When a zircon-type HfSiO4(110) slab (4.7 Å film) is calculated with HSE06@PBE, the ionization energy is 9.12 eV.
We ran PBE+D3 on a ZnSnO3(100) slab [No. 12] (19.0 Å film) and found that its ionization energy is 6.02 eV.
When a β-Si3N4(0001) slab (5.9 Å film) is calculated with PBE0@PBE, the ionization energy is 7.43 eV.
When a two-dimensional crystal of SnBiSbTe4 [No. 160] (2 layers) is calculated with rVV10 (remark: doubtful), the ionization energy is 4.99 eV.
We ran PBE+D3(BJ) on a sheet of InS [C2/m] (1 layer) and found that its ionization energy is 5.78 eV.
We ran DFT (LDA) on a Ga3P2As(010) slab [No. 8] (11.7 Å film) and found that its ionization energy is 5.35 eV.
We ran DFT (LDA) on the (11-20) surface of Ca2NI [R-3m] (7.5 Å film) and found that its ionization energy is 3.63 eV.
We ran PBE0@PBE on a sheet of PbSnO2 [P4/nmm] (2 layers) and found that its ionization energy is 4.24 eV.
When an orthorhombic BiF3(010) slab (7.2 Å film) is calculated with PBE+D3, the ionization energy is 8.54 eV.
We ran DFT (LDA) on a two-dimensional crystal of NiBr2 [No. 166] (1 layer) and found that its ionization energy is 6.05 eV.
When a thin film exposing the (11-20) face of ordered Ga0.5Al0.5N (about 8 Å thick, with In for the outermost Ga) is calculated with DFT-PBEsol, the ionization energy is 5.27 eV.
We ran DFT-PBEsol on a Te2GeO6(010) slab [No. 14] (6.9 Å film) and found that its ionization energy is 6.66 eV.
We ran DFT (r2SCAN) on the (110) surface of ZrPtGe [F-43m] (4.3 Å film) and found that its ionization energy is 4.04 eV.
When a two-dimensional crystal of ordered GaTe0.5Se0.5 [No. 160] (4 layers) is calculated with vdW-DF2 (remark: doubtful), the ionization energy is 4.12 eV.
When a sheet of WMoSe4 [Pmma] (2 layers) is calculated with DFT-PBEsol, the ionization energy is 5.06 eV.
When the (11-20) surface of NaYO2 [R-3m] (5.1 Å film) is calculated with HSE06@PBE, the ionization energy is 5.07 eV.
When the (11-20) surface of ZnGeN2 [R3m] (8.0 Å film) is calculated with DFT-PBE, the ionization energy is 5.50 eV.
We ran DFT-PBEsol on a RbTiPBr2(11-20) slab [No. 187] (8.4 Å film) and found that its ionization energy is 4.31 eV.
When an ordered ZnS0.5Se0.5(11-20) slab [No. 160] (7.8 Å film) is calculated with PBE+D3(BJ), the ionization energy is 5.84 eV.
We ran RPBE on an In2BAs3(100) slab [No. 44] (7.8 Å film) and found that its ionization energy is 4.65 eV.
When SnS2 (P-3m1) is measured, the ionisation energy is 6.54 eV. We ran RPBE+D3 on a two-dimensional crystal of 4H-SnS2 (4 layers) and found that its ionization energy is 6.56 eV.
When a two-dimensional crystal of WSeTe [No. 164] (4 layers) is calculated with rev-vdW-DF2, the ionization energy is 4.37 eV.
When a ScAlO3(100) slab [No. 12] (18.5 Å film) is calculated with DFT-PBEsol, the ionization energy is 6.47 eV.
When a Pb2SnSeTe2(100) slab [No. 44] (8.9 Å film) is calculated with DFT-PBEsol, the ionization energy is 4.36 eV.
We ran HSE06@PBE on a two-dimensional crystal of HfSSe [No. 156] (1 layer) and found that its ionization energy is 6.17 eV.
We ran DFT (LDA) on a thin film exposing the (001) face of ScN (about 9 Å thick, with Al for the outermost Sc) and found that its ionization energy is 5.67 eV.
We ran DFT-PBEsol on V(S)^{0} in a sheet of GaS (36-atom cell) and found that its ionization energy is 5.87 eV.
When a TiRuTe(110) slab [No. 216] (4.3 Å film) is calculated with DFT-PBEsol, the ionization energy is 3.99 eV.
Experiment gives SiO2 (amorphous) an ionisation energy of 9.4 eV. We ran HSE06@PBE on the (0001) surface plane of low quartz (SiO2) (5.5 Å film) and found that its ionization energy is 9.64 eV.
We ran WC on a sheet of In2Te5 and found that its ionization energy is 4.94 eV.
In the lab, the (110) surface of GaP (F-43m) shows an ionisation energy of 5.95 eV ((110) face). When a 3C-GaP(110) slab (5.8 Å film) is calculated with HSE06@PBE, the ionization energy is 5.81 eV.
When GeS0.5Se0.5 (alloy, Pnma) is measured, the ionisation energy is 5.6 eV (XPS). We ran rev-vdW-DF2 on a two-dimensional crystal of ordered GeS0.5Se0.5 [No. 26] (1 layer) and found that its ionization energy is 4.79 eV.